DFT results

Calculations on K4 S3 Se1 (P3m1, No. 156) with HSE06 yield a calculated VBM–CBM gap of 2.49 eV.
Calculations on La1 O1 P1 Zn1 (R-3m, No. 166) with LDA yield a calculated VBM–CBM gap of 1.03 eV. In experiments on La1 O1 P1 Zn1 (P4/nmm), the band gap is 1.5 eV (approximate).
With DD-RSH-CAM, we obtain for MgHgSn2P4 (I-4) (-0.8% uniaxial strain along [001]) a calculated VBM–CBM gap of 1.25 eV.
With r²SCAN+D3(BJ), we obtain for Mo1 S4 Se2 Te2 Zr3 (P1, No. 1) a calculated VBM–CBM gap of 0.00 eV.
Calculations on Ga1 In3 Sc4 Sr4 (I4mm, No. 107) (uniaxial strain ∥ [110]: +2%) with LDA yield a calculated VBM–CBM gap of 0.00 eV.
With HSE06, we obtain for NbPt6Sn (P4/mmm) a calculated VBM–CBM gap of 0.00 eV.
Calculations on Mg1 O1 (uniaxial strain ∥ [001]: -2%) with LDA yield a calculated VBM–CBM gap of 5.10 eV. Experimentally, unstrained Mg1 O1 (rock salt, Fm-3m) has a band gap of 7.83 eV.
Calculations on wurtzite ZnTe ((10-10)-plane biaxial strain: +1.5%) with LDA+SOC yield a calculated VBM–CBM gap of 0.55 eV. In the lab, ZnTe (P63mc) shows a band gap of 2.3 eV (nanostructure, micro-photoluminescence of single nanowires at room temperature).
With HISS, we obtain for Cd1 Mg2 S2 Se2 Zn1 (Cm, No. 8) a calculated VBM–CBM gap of 3.21 eV.
With MS-B86bl, we obtain for As1 B2 P1 (Cm, No. 8) a calculated VBM–CBM gap of 1.27 eV.
With r2SCAN, we obtain for Ni2 Rh1 Y1 (C2/m, No. 12) a calculated VBM–CBM gap of 0.00 eV.
With DD-r²SCANH+SOC, we obtain for O6 Pb1 Sn2 Sr1 (R3, No. 146) (uniaxial strain ∥ [0001]: +1.6%) a calculated VBM–CBM gap of 4.45 eV.
Calculations on N1 W2 (Pmmn, No. 59) with MS-B86bl yield a calculated VBM–CBM gap of 0.00 eV.
Calculations on NiPdZn2As2 (P-4m2) with HSE06 yield a calculated VBM–CBM gap of 0.00 eV.
Calculations on As1 Sb1 Se3 (C2/m, No. 12) with rVV10 yield a calculated VBM–CBM gap of 0.23 eV.
With HSE06, we obtain for B2 VRu (Pm-3m) a calculated VBM–CBM gap of 0.00 eV. Experiment gives it a band gap of 0 eV (CsCl type, a metal, no gap).
With AK13, we obtain for Ca4 Cl1 Sb1 Te2 (I4/mmm, No. 139) a calculated VBM–CBM gap of 2.26 eV.
With HSE06, we obtain for Nb1 Pt3 Se2 Te6 (P3m1, No. 156) a calculated VBM–CBM gap of 0.00 eV.
Calculations on Cd1 Cl6 K1 Tl1 (P312, No. 149) with HSE06 yield a calculated VBM–CBM gap of 3.72 eV.
Calculations on Hg6 Se1 Te5 (P-4m2, No. 115) with WC yield a calculated VBM–CBM gap of 0.00 eV.
With SCAN+rVV10, we obtain for MgHfAg2 (Fm-3m) a calculated VBM–CBM gap of 0.00 eV.
With evGW0@r²SCAN, we obtain for Ga2 Mg1 Se4 (I-42m, No. 121) (with the lattice vectors of MgAl<sub>2</sub>Se<sub>4</sub>) a calculated VBM–CBM gap of 2.70 eV. Experiment gives unstrained Ga2 Mg1 Se4 (defect chalcopyrite-like, tetragonal, I-4) a band gap of 2.96 eV (powder, 300 K, UV-Vis-NIR diffuse reflectance).
With LDA, we obtain for Al1 Ca1 Pd1 Si2 (I-4m2, No. 119) ((100)-plane biaxial strain: +2.4%) a calculated VBM–CBM gap of 0.00 eV.
With r²SCAN+SOC, we obtain for Pt1 Te1 (R3m, No. 160) a calculated VBM–CBM gap of 0.00 eV. In the lab, Pt1 Te1 (R-3m) shows a band gap of 0 eV (a metal, no gap).
Calculations on Al1 O3 Si1 (P-31m, No. 162) with HSE06 yield a calculated VBM–CBM gap of 5.19 eV.
Calculations on As1 Ga6 P3 Sb2 (P3m1, No. 156) with r²SCAN0 yield a calculated VBM–CBM gap of 1.20 eV.
With HSE06+D3, we obtain for H3 Li1 S2 (C2/m, No. 12) a calculated VBM–CBM gap of 5.16 eV.
With r²SCAN+rVV10, we obtain for Co2 Sc1 Ti1 (Cmmm, No. 65) (remark: doubtful) a calculated VBM–CBM gap of 0.00 eV.
With r²SCAN+D3(BJ), we obtain for CuSeO3 (copper selenite) (#2) (in the unit cell of AgSeO3) (remark: doubtful: it relaxed to a cell whose proportions differ from the given one's by over 8%) a calculated VBM–CBM gap of 0.92 eV. As measured, unstrained CuSeO3 (phase not stated) has a band gap of 3.9 eV.
With r²SCAN+SOC, we obtain for SrAg2PtGe (I4mm) a calculated VBM–CBM gap of 0.00 eV.
Calculations on F6 Hg1 Li2 Mg1 (R3, No. 146) (uniaxial strain ∥ [0001]: +3%) with M06-2X yield a calculated VBM–CBM gap of 8.57 eV.
Calculations on I4 Li1 Na2 Tl1 (Cmmm, No. 65) with r²SCAN+D3(BJ) yield a calculated VBM–CBM gap of 3.16 eV.